Calculated properties

VSn(10-10) (space group P6/mmm, hexagonal), 12.5-Å-thick slab by r2SCAN+SOC (remark: doubtful: it includes the strain energy of another functional's geometry) → surface energy 1.46 J/m²
Ca2PtAu(100) (space group P2_1/m, monoclinic), 10.8-Å-thick slab by PBEsol → work function 2.59 eV
GeBiGaTe4 (space group R3m, rhombohedral) by LDA → density of states within about 0.2 eV of the Fermi level 0.289 states/eV per atom
Ta8Ag (space group I4/mmm), (110) surface, 13.6 Å film by PET-OMAD-S (machine-learned potential) → surface energy 2.84 J/m²
LaIr2PdAl4(10-10) (space group R-3m, rhombohedral), 4.9-Å-thick slab by PBEsol → surface energy 1.54 J/m²
stibnite Sb2S3 (space group Pnma) by DD-r2SCANH → calculated widest gap near the Fermi level 1.812 eV, calculated gap between filled and empty levels 1.812 eV; vs measured: band gap = 1.73 eV (orthorhombic layered stibnite, single crystal, UV-visible absorption)
AgSn2As3 (space group Cc, monoclinic), Al substituting for Sn (AlSn) (site 2 of 2), 1 of 12 replaced by LDA (remark: doubtful: it includes the strain energy of another functional's geometry) → substitution energy -0.66 eV
La5Ga2 (space group C2/c, monoclinic) by PET-OMAD-S (machine-learned potential) → volume 28.5 Å³ per atom
Ti3Mo3Ge2Si (space group P31m), neutral Mo vacancy, 27-atom cell by HSE06 → density of states within about 0.4 eV of the Fermi level 0.470 states/eV per atom
TiVO4 (space group Pmc2_1, orthorhombic) by PBEsol → density of states within about 0.4 eV of the Fermi level 0.244 states/eV per atom, spin polarisation near the Fermi level 67.40 %, largest spin moment on one atom 0.776 μB
Ta4ZnGaC2 (space group P-6m2, hexagonal), Ge substituting for Ga (GeGa), 1 of 4 replaced by TM (remark: doubtful: it includes the strain energy of another functional's geometry) → substitution energy 0.13 eV
Pb4O2SBr2(010) (space group C2/m, monoclinic), 6.1-Å-thick slab by PBEsol → ionization energy 4.99 eV
ScAgAs2, (101) slab, around 11 Å in thickness, indices relative to the ordered structure's axes, outermost Ag exchanged for Cd by PBEsol → mean distance to the nearest neighbour 2.679 Å, height between the outermost atoms 9.704 Å, distance from a replaced site to the nearest atom of the rest of the film 2.642 Å
SrCaRhGa, (11-20) slab, thickness t ≈ 11 Å (ordered-cell indices) by r2SCAN → density of states within about 0.2 eV of the Fermi level 0.640 states/eV per atom
Y6AsP4Bi (space group C2/m, monoclinic) by PET-OMAD-S (machine-learned potential) → formation energy -1.51 eV per atom
MgCd2ZnTe3S (space group Cm) by PBEsol → volume 29.7 Å³ per atom